HSE06@PBE run on BN in P6̄m2 finished: calculated band gap = 5.65 eV; vs observed: optical gap = 6.04 eV (deep-UV cryogenic micro-photoluminescence of the exciton)
GGA-PBEsol run on YRu₂Si₂ in I4/mmm, neutral yttrium-on-ruthenium antisite defect, periodic cell with 25 atoms finished: density of states within about 0.4 eV of the Fermi level = 0.547 states/eV per atom
GGA-PBEsol run on Ag (001) surface, 8.0-Å-thick slab (remark: doubtful: it includes the strain energy of another functional's geometry) finished: surface energy = 1.11 J/m2; vs observed: Ag (Fm-3m): mean surface energy = 1.14 J/m² (crystal-vapor)
bond-order (force field) run on CdZn4Te5 in I-4m2, (100) surface, 8.9 Å film finished: surface energy = 0.70 J/m2
GGA-PBEsol run on rutile TiO₂ (001) surface in P4₂/mnm, 8.9-Å-thick slab finished: electron affinity = 3.95 eV; vs observed: TiO2 (rutile, P42/mnm): electron affinity = 4 eV (single crystal, derived from Au barrier height, assuming effective mass 9 m0, Au Schottky barrier)
GGA-PBE run on MgCdZn₄O₆ in Cm finished: formation energy = -1.53 eV/atom
MACE-MPA-0 (machine-learned potential) run on SnGeSi4O12 in C2 finished: shear modulus (Hill average) = 31.26 GPa, Young's modulus (Hill average) = 72.00 GPa, highest zone-centre vibration of the computed cell = 1126 cm⁻¹, Poisson's ratio (Hill average) = 0.151, longitudinal speed of sound in a polycrystal = 4.872 km/s, transverse speed of sound in a polycrystal = 3.123 km/s
PET-OMat-S (machine-learned potential) run on Sr₂PdPt₃ in R3̄m finished: bulk modulus = 104 GPa
GGA-PBEsol run on TiCo₂Al in P4/mmm finished: lattice constant a = 2.923 Å, lattice constant c = 5.602 Å, density = 6.684 g/cm³, mean distance to the nearest neighbour = 2.494 Å, shortest distance between two atoms = 2.491 Å
r²SCAN run on PdPtS₂ in I4₁22 finished: formation energy = -0.51 eV/atom
HSE06@PBE run on InS in R3m, free-standing 2D crystal, 1-layer finished: calculated smallest direct gap = 2.755 eV; vs observed: bulk InS (Pnnm): smallest direct gap = 2.44 eV (single crystal, 300 K, optical measurements)
DFT-LDA run on B1 RbH, barium substituting for rubidium, 1 out of 27 (remark: doubtful) finished: substitution energy = -0.02 eV
GGA-PBEsol run on Ga₂AlN₃ (010) surface in Immm, 8.3-Å-thick slab finished: mean distance to the nearest neighbour = 2.055 Å, distance between the film's outermost nuclei = 6.306 Å, shortest distance between two atoms = 1.999 Å
GGA-PBEsol run on Li₂TaNbO₆ in R3, neutral lithium monovacancy (site 1 of 2), periodic cell with 40 atoms finished: mean outward shift of the defect site's first shell of neighbours = 0.084 Å, largest shift of a host atom = 0.143 Å
rev-vdW-DF2 run on GeSb2Se2Te2 in R3m, neutral Sb-on-Se antisite (next to 3 Ge), 28-atom cell finished: mean outward shift of the defect site's first shell of neighbours = 0.034 Å, largest shift of a host atom = 0.189 Å
DFT-LDA run on MgCdF₄ in Cmmm (remark: doubtful: it includes the strain energy of another functional's geometry) finished: formation energy = -3.09 eV/atom